1. TeOF$_2$ in P1: rVV10 (remark: without LO-TO splitting) maximum zone-center phonon frequency (no LO-TO splitting) 707 cm^-1
2. NiSe$_2$ in P$\bar{3}$m1: rVV10 (remark: without LO-TO splitting) maximum zone-center phonon frequency (no LO-TO splitting) 246 cm^-1
3. InAu$_2$Y$_3$ in P4/mmm, under biaxial strain of +1% in the (100) plane: GGA-PBEsol (remark: without LO-TO splitting) maximum zone-center phonon frequency (no LO-TO splitting) 165 cm^-1
4. ZrSe$_2$ in R$\bar{3}$m, fixed ZrS$_2$ cell: r²SCAN+D3(BJ) (remark: without LO-TO splitting) maximum zone-center phonon frequency (no LO-TO splitting) 286 cm^-1
5. CaZrIr2 in P4/mmm, -4.5% biaxial strain in the (001) plane, other dimensions held: HSE06 (remark: without LO-TO splitting) maximum zone-center phonon frequency (no LO-TO splitting) 291 cm^-1
6. Ga$_2$In$_3$N$_4$As in R3m, +0.75% [0001] uniaxial strain: r²SCAN (remark: without LO-TO splitting) maximum zone-center phonon frequency (no LO-TO splitting) 653 cm^-1
7. BAl$_6$Sb$_3$As$_4$ in C2/m: PET-MAD-S 1.6 (machine-learned potential) (remark: without LO-TO splitting) maximum zone-center phonon frequency (no LO-TO splitting) 275 cm^-1
8. GaInBa$_6$O$_{10}$ in I$\bar{4}$2m, (001)-plane biaxial strain: +3%, cell clamped out of plane: GGA-PBEsol (remark: without LO-TO splitting) maximum zone-center phonon frequency (no LO-TO splitting) 596 cm^-1
9. AuCs$_3$C$_4$N$_4$ in R3c: GGA-PBEsol (remark: without LO-TO splitting) maximum zone-center phonon frequency (no LO-TO splitting) 2090 cm^-1
10. ordered Hg$_{0.5}$Zn$_{0.5}$Se in P3m1: PET-OMAD-S (machine-learned potential) (remark: without LO-TO splitting) maximum zone-center phonon frequency (no LO-TO splitting) 220 cm^-1
11. ordered HgS$_{0.8}$Se$_{0.2}$ in R3m: Stillinger-Weber (force field) (remark: without LO-TO splitting) maximum zone-center phonon frequency (no LO-TO splitting) 346 cm^-1
12. rutile GeO$_2$, applied [001]–[110] shear of +3%: vdW-DF-C09 (remark: without LO-TO splitting) maximum zone-center phonon frequency (no LO-TO splitting) 810 cm^-1 [experiment: unstrained GeO2 (rutile, P42/mnm): highest zone-centre phonon = 870 cm⁻¹ (B2g Raman)]
13. 2H-ZnS, applied [0001]–[11$\bar{2}$0] shear of +4.5%: GGA-PBEsol (remark: without LO-TO splitting) maximum zone-center phonon frequency (no LO-TO splitting) 337 cm^-1 [experiment: unstrained ZnS (F-43m): highest zone-centre phonon = 277.5 cm⁻¹ (16 K, Raman scattering)]
14. InAlGe2 in P4/mmm, on the lattice of InAlSn2: LDA (remark: without LO-TO splitting) maximum zone-center phonon frequency (no LO-TO splitting) 179 cm^-1
15. Si7C in Pmm2, on the lattice of Ge7C: r²SCAN (remark: without LO-TO splitting) maximum zone-center phonon frequency (no LO-TO splitting) 619 cm^-1
16. TaP in I41md, -2.4% uniaxial strain along [110]: SG4 (remark: without LO-TO splitting) maximum zone-center phonon frequency (no LO-TO splitting) 415 cm^-1 [experiment: unstrained TaP (I41md): highest zone-centre phonon = 411 cm⁻¹ (single crystal, Raman at room temperature)]